First-principles data

compound & symmetry & system & method & remark & result & measured \\
\hline
WSe3 & Im-3 & - & PBEsol & - & formation energy -0.20 eV/atom & - \\
Pd2AuZn3 & P4/mmm & at 2.5 GPa & PET-MAD-S 1.6 (machine-learned potential) & - & lowest optical phonon at the zone centre (negative if imaginary) 62.20 cm⁻¹ & - \\
TiGeO4 & I-4m2 & -3.6% biaxial strain in the (110) plane & rigid-ion Morse (force field) & - & energy relative to the unstrained cell 33.10 meV/atom; mean in-plane stress, positive in tension -14.18 GPa & - \\
Ba2SbBr & R-3m & - & LDA & - & calculated band gap 0.89 eV & - \\
TiSnTaSe6 & P3m1 & -2% biaxial strain in the (10-10) plane & r²SCAN+D3(BJ) & - & lowest optical phonon at the zone centre (negative if imaginary) 22.41 cm⁻¹ & - \\
MnGaSi & I4/mmm & +1% biaxial strain in the (001) plane & HSE06 & - & density of states within about 0.2 eV of the Fermi level 0.201 states/eV per atom; energy relative to the unstrained cell 2.886 meV/atom; mean in-plane stress, positive in tension 3.467 GPa & - \\
TiV2Cu & F-43m & - & r2SCAN & - & resistivity at 300 K 37.2 μΩ cm & - \\
SrCa5O6 & C2/m & -1.5% biaxial strain in the (001) plane & PBEsol & without LO-TO splitting & highest zone-center phonon 482 cm-1 & - \\
Al2N & R-3m & - & HSE06+D3(BJ) & - & density of states within about 0.2 eV of the Fermi level 0.141 states/eV per atom & - \\
MgFePt2 & P4/mmm & +1% biaxial strain in the (001) plane, other dimensions held & PBEsol & - & magnetic moment 0.87 μB/atom & - \\
AlB2-type titanium diboride & - & - & HSE06 & - & volume 8.4 Å³/atom & volume = 8.59 Å³/atom (diffraction) \\
wolframite-type gallium tantalate & - & +0.5% uniaxial strain along [100] & PBEsol & - & volume 10.6 Å³/atom & - \\
AgAuIn2Te4 & Fmm2 & - & PBEsol+SOC & doubtful: it includes the strain energy of another functional's geometry & formation energy -0.14 eV/atom & - \\
LuScSe2BrCl & Pmm2 & on the lattice of LuScS2BrCl & SevenNet-l3i5+D3(BJ) (machine-learned potential) & - & lowest optical phonon at the zone centre (negative if imaginary) 33.87 cm⁻¹ & - \\
AgCuHgSnTe4 & I-4 & at 8 GPa & LDA & without LO-TO splitting & highest zone-center phonon 239 cm-1 & - \\
Bi2Sb4O8S & P-1 & - & r2SCAN & - & static dielectric constant 41.6 & - \\
Ta2CrMn2Co & C2/m & - & SevenNet-0 (machine-learned potential) & - & bulk modulus 191 GPa & - \\
Ba2Ag2SeTeF2 & P4mm & - & HSE06 & - & lowest optical phonon at the zone centre (negative if imaginary) 47.36 cm⁻¹ & - \\
ScNiF6 & P-1 & on the lattice of ScPtF6 & r2SCAN & - & calculated band gap 0.85 eV & - \\
HfZr3Nb4N4 & I4mm & - & PBEsol & - & density of states within about 0.4 eV of the Fermi level 0.491 states/eV per atom; shear modulus (Hill average) 103.5 GPa; Young's modulus (Hill average) 268.1 GPa; elastic constant C11 383.7 GPa; elastic constant C12 112.1 GPa; elastic constant C13 141.8 GPa & - \\
NaRb2TlBr6 & R-3 & - & DD-PBE0 & - & calculated band gap 3.22 eV & - \\
Sc2AsSe & P63/mmc & - & rev-vdW-DF2 & doubtful: it includes the strain energy of another functional's geometry & formation energy -1.61 eV/atom & - \\
L12 yttrium trialuminide & Pm-3m & - & SCAN & - & density of states within about 0.2 eV of the Fermi level 0.289 states/eV per atom; mean Fermi velocity 8.585 10⁵ m/s & - \\
RuSi & Cmcm & - & PBEsol & - & volume 14.3 Å³/atom & - \\
Ga2AlNAs2 & I-4m2 & - & PET-OMat-S (machine-learned potential) & - & bulk modulus 82 GPa & - \\
Sr2Ca & I4/mmm & - & rSCAN & doubtful: the average over energy may be far from the value at the Fermi level itself, and can even change the other way & density of states within about 0.2 eV of the Fermi level 1.192 states/eV per atom & - \\
TiMo2CN2 & Cm & - & HSEsol & - & density of states within about 0.2 eV of the Fermi level 0.092 states/eV per atom & - \\
rhombohedral antimony & - & +1.5% biaxial strain in the (10-10) plane & v2-sregTM & - & density of states within about 0.2 eV of the Fermi level 0.070 states/eV per atom & - \\
GdTeSe2O & P4/nmm & - & SevenNet-l3i5 (machine-learned potential) & - & lowest optical phonon at the zone centre (negative if imaginary) 28.82 cm⁻¹ & - \\
KSe8 & I4/mmm & - & HSE06 & without LO-TO splitting & highest zone-center phonon 385 cm-1 & - \\
Nb7MoC4 & P3m1 & - & HSE06 & - & density of states within about 0.4 eV of the Fermi level 0.317 states/eV per atom; energy of mixing from Mo2C and Nb2C in the P-3m1 structure -5.830 meV/atom & - \\
Zn2Cd3SSe4 & Imm2 & - & optB86b-vdW & - & calculated smallest direct gap 0.816 eV & - \\